Computed values

When NbIr3 (Pm-3m) (at 2 GPa) is calculated with GGA-PBEsol, the volume is 15 Å³ per atom. Experimentally, NbIr3 (Pm-3m) at ambient pressure has a volume of 14.72 Å³/atom (diffraction).

We ran r²SCAN on CdGaAsSe (R3m) and found that its volume is 26 Å³ per atom.

We ran r²SCAN+rVV10 on Bi3Al2Ga2Sb (C2, monoclinic) and found that its volume is 31 Å³ per atom.

When Al6NiRu5 (P4/mmm, tetragonal) is calculated with r²SCAN, the volume is 13 Å³ per atom.

When roquesite (InCuS2) (biaxially strained by +3% in the (001) plane) is calculated with vdW-DF-cx, the volume is 22 Å³ per atom. Experimentally, unstrained InCuS2 (I-42d) has a volume of 21.04 Å³/atom (diffraction).

When double perovskite HoBa2SbO6 is calculated with MACE-MPA-0 (machine-learned potential) (remark: not the ground state), the volume is 15 Å³ per atom.

We ran r²SCAN on ordered InP0.25Sb0.75 (R3m, rhombohedral) (biaxially strained by -3% in the (0001) plane) and found that its volume is 31 Å³ per atom.

When CuRhIrSi (F-43m, cubic) is calculated with r²SCAN, the volume is 13 Å³ per atom.